KCuSc2S4 [Cmcm] was studied in HSE06, where its enthalpy of formation equals -1.7 eV atom⁻¹.
Within HSE06, HfZnAs2 [P3m1] is found to have an enthalpy of formation of -0.6 eV atom⁻¹.
Within r2SCAN, Ti3Sn2O8 [R-3m] is found to have an enthalpy of formation of -2.7 eV atom⁻¹.
Experimentally, Ni(NO3)2 (phase not stated) has a formation enthalpy of -99.2 kcal/mol (298 K). Within r2SCAN+U, Ni(NO3)2 [I4_1/a] is found to have an enthalpy of formation of -0.6 eV atom⁻¹.
Zr2Si2AsS [P4/nmm] was studied in r2SCAN, where its enthalpy of formation equals -1.1 eV atom⁻¹.
Within r2SCAN+rVV10, CsLiHfTeS2 [Cmcm] (NM calculation) is found to have an enthalpy of formation of -1.5 eV atom⁻¹.
Ca2CoMoO6 [P2_1/c] was studied in r2SCAN+U, where its enthalpy of formation equals -2.5 eV atom⁻¹.
BaCu3Ni3Mn(P2O7)4 [P2] was studied in r2SCAN+U, where its enthalpy of formation equals -2.2 eV atom⁻¹.
Within r2SCAN, Zr4Ta4N11 [C2/m] is found to have an enthalpy of formation of -1.4 eV atom⁻¹.
Ti3Tl2B4 [R-3m] was studied in r2SCAN, where its enthalpy of formation equals -0.7 eV atom⁻¹.
Experimentally, Ca2V2O7 (P-1) has a formation enthalpy of -3083 kJ/mol (298 K, Kubaschewski's thermochemical tables). Ca2V2O7 [P-1] was studied in r2SCAN, where its enthalpy of formation equals -3.0 eV atom⁻¹.
Within r2SCANh, AgSc31Se32S16 [P-1] is found to have an enthalpy of formation of -2.0 eV atom⁻¹.
Mg4Ag11Be [Cmcm] was studied in r2SCAN, where its enthalpy of formation equals -0.1 eV atom⁻¹.
Cu15CdZnB15S32 [P1] was studied in B3LYP, where its enthalpy of formation equals -0.4 eV atom⁻¹.
In the lab, GeO2 (phase not stated) shows a formation enthalpy of -536.8 kJ/mol, or -1.855 eV/atom (298 K). Within r2SCAN, GeO2 [Pbcn] is found to have an enthalpy of formation of -1.8 eV atom⁻¹.
Within r2SCAN, W4BeB4 [Cmcm] is found to have an enthalpy of formation of -0.3 eV atom⁻¹.